r2SCAN+SOC predicts that Ca6MgCd3Al2 [I4mm] has a volume of 27.5 Å³ per atom.
DD-RSH-CAM predicts that monoclinic HfZrTiS6 [Cm, no. 8] (+1.2% uniaxial strain along [010]) has a computed smallest direct gap of 1.588 eV.
optB88-vdW gives hexagonal ordered W0.75Mo0.25Se2 [P-6m2, no. 187] (+2.4% biaxial strain in the (0001) plane) a computed smallest direct gap of 1.003 eV.
PBEsol gives tetragonal BaLiMg2 [P4/mmm, no. 123] an elastic constant C44 of 13.86 GPa.
MN15-L predicts that tetragonal VMnGa [I4mm, no. 107] has a computed band gap of 0.00 eV.
PBEsol gives rhombohedral SrThF6 [R-3, no. 148] a shear modulus (Hill average) of 16.61 GPa, a Young's modulus (Hill average) of 44.50 GPa, an elastic constant C11 of 70.07 GPa, an elastic constant C12 of 25.39 GPa and an elastic constant C13 of 43.13 GPa.
PET-MAD-S 1.6+D3(BJ) (machine-learned potential) gives tetragonal SNF [P-42_1c, no. 114] (at 2 GPa) a lowest optical phonon at the zone centre (negative if imaginary) of 64.77 cm⁻¹.
HISS gives orthorhombic GeH3Cl [Cmc2_1, no. 36] (at 4.5 GPa) a computed band gap of 6.51 eV.
r2SCAN+D3(BJ) gives monoclinic Rb2NaRhI4Br2 [C2/m, no. 12] (remark: doubtful) a hole mass (harmonic mean over directions) of 1.075 m_e.
HSE06 gives tetragonal Sr2AlO3H [I4mm, no. 107] a computed band gap of 5.26 eV.
PBEsol predicts that triclinic HgGaAlTeS2Se [P1, no. 1] has a computed band gap of 1.09 eV.
GW (G0W0@PBEsol) predicts that Nowotny–Juza LiZnN (+1% uniaxial strain along [111]) has a computed smallest direct gap of 1.435 eV. In the lab, unstrained LiZnN (F-43m) shows a band gap of 1.91 eV (at an unstated temperature).
PBEsol gives Mg5ZnO6 [P-6m2] (-1% biaxial strain in the (11-20) plane) an energy relative to the unstrained cell of 1.349 meV/atom and a mean in-plane stress, positive in tension of -1.804 GPa.
optB86b-vdW gives cubic IrRhHgGa [F-43m, no. 216] a computed band gap of 0.00 eV.
PBEsol gives cubic Sm2Rh6BC [Fm-3m, no. 225] (remark: without LO-TO splitting) a highest zone-center phonon of 619 cm⁻¹.
r2SCAN predicts that tetragonal HfZrZnIn [I4/mmm, no. 139] (at 10 GPa) has a density of states within about 0.2 eV of the Fermi level of 0.728 states/eV per atom.
HISS predicts that rhombohedral AgZn2Ga [R3m, no. 160] (+1.12% shear strain between [1-100] and [11-20]) has a computed band gap of 0.00 eV.
HISS predicts that cubic YTiAl4 [F-43m, no. 216] (remark: without LO-TO splitting) has a highest zone-center phonon of 479 cm⁻¹.
PBEsol predicts that rhombohedral BaSrHf2O6 [R3, no. 146] has a mean electronic relative permittivity of 4.061, a long-wavelength refractive index (mean over directions) of 2.015 and a birefringence (extraordinary less ordinary index) of -0.084.
HSE06 predicts that orthorhombic Cs2Rb2NaAg3S4 [Fmm2, no. 42] (on the lattice of Cs2Rb2K3NaS4) has a computed band gap of 1.72 eV.
PET-MAD-S 1.6+D3(BJ) (machine-learned potential) gives triclinic C4F12P2 [P-1, no. 2] (at 1.5 GPa) a lowest optical phonon at the zone centre (negative if imaginary) of 26.96 cm⁻¹.
PET-OMat-S (machine-learned potential) predicts that CaMgYZn [P4mm] (remark: doubtful: it relaxed to a cell whose proportions differ from the given one's by over 8%) has a volume of 26.5 Å³ per atom.
r2SCAN gives B11 TiAu [P4/nmm] a density of states within about 0.2 eV of the Fermi level of 0.504 states/eV per atom and a mean Fermi velocity of 4.432 10⁵ m/s.
PBEsol gives cubic MgGeF6 [Fm-3m, no. 225] (remark: without LO-TO splitting) a highest zone-center phonon of 676 cm⁻¹.